DFT results

According to HSE06+D3(BJ), Hg₃S₂Se (C2, monoclinic) has a calculated VBM–CBM gap of 1.58 eV. According to HSE06@PBE, AlN (F-43m) has a calculated VBM–CBM gap of 4.62 eV. Experimentally, it has a band gap of 5.4 eV (zincblende, indirect). According to mBJ, C (R3̄m, rhombohedral) has a calculated VBM–CBM gap of 0.00 eV. As measured, C (diamond, Fd-3m) has a band gap of 5.6 eV (0 K). At the LDA level, SiGe3 (P3m1) shows a calculated VBM–CBM gap of 0.25 eV. At the GW (G0W0@PBE) level, Al₃AsP₂ (P3m1, trigonal) shows a calculated VBM–CBM gap of 1.95 eV. According to GGA-PBEsol, AuAg2In2 (Aea2) (at 4 GPa) has a calculated VBM–CBM gap of 0.00 eV. At the HSEsol level, F₃Y (Pm3̄m, cubic) shows a calculated VBM–CBM gap of 9.28 eV. According to HSE06@PBE, Na2SrSiS4 (P-42c) has a calculated VBM–CBM gap of 3.17 eV. Measurements on Na2SrSiS4 (trigonal) find a band gap of 3.87 eV. According to r²SCAN, Co2NiSi6 (I4/mmm) (+2.4% biaxial strain in the (001) plane, other dimensions held) has a calculated VBM–CBM gap of 0.00 eV. At the PBE0@PBE level, cubic HfO₂ shows a calculated VBM–CBM gap of 6.36 eV. Experimentally, HfO2 (monoclinic, P21/c) has a band gap of 5.7 eV. At the revTPSS level, MnFe2Ni9 (Cmmm) (+1.6% biaxial strain in the (001) plane) shows a calculated VBM–CBM gap of 0.00 eV. According to HSE06@PBE, Li₂MoO₆Sn (R3, rhombohedral) has a calculated VBM–CBM gap of 3.80 eV. According to B3LYP, cubic O₃SrTi (+1% uniaxial deformation along [001]) has a calculated VBM–CBM gap of 3.50 eV. Experiment gives unstrained O3SrTi (Pm-3m) a band gap of 3.2 eV (bulk). At the GGA-PBE level, ordered In₀.₇₅Ga₀.₂₅As (P4̄3m, cubic) (+0.8% uniaxial deformation along [111]) shows a calculated VBM–CBM gap of 0.00 eV. Experimentally, unstrained In0.75Ga0.25As (alloy, F-43m) has a band gap of 0.57 eV (12 K, band-to-band photoluminescence peak). At the PBE0@PBE level, ordered Ga₀.₇₅Al₀.₂₅Sb (Amm2, orthorhombic) (uniaxially strained by +2% along [010], zero transverse strain) shows a calculated VBM–CBM gap of 1.47 eV. According to GGA-PBEsol, cubic EuO₃Ti (biaxially strained by -1.2% in the (110) plane) has a calculated VBM–CBM gap of 0.00 eV.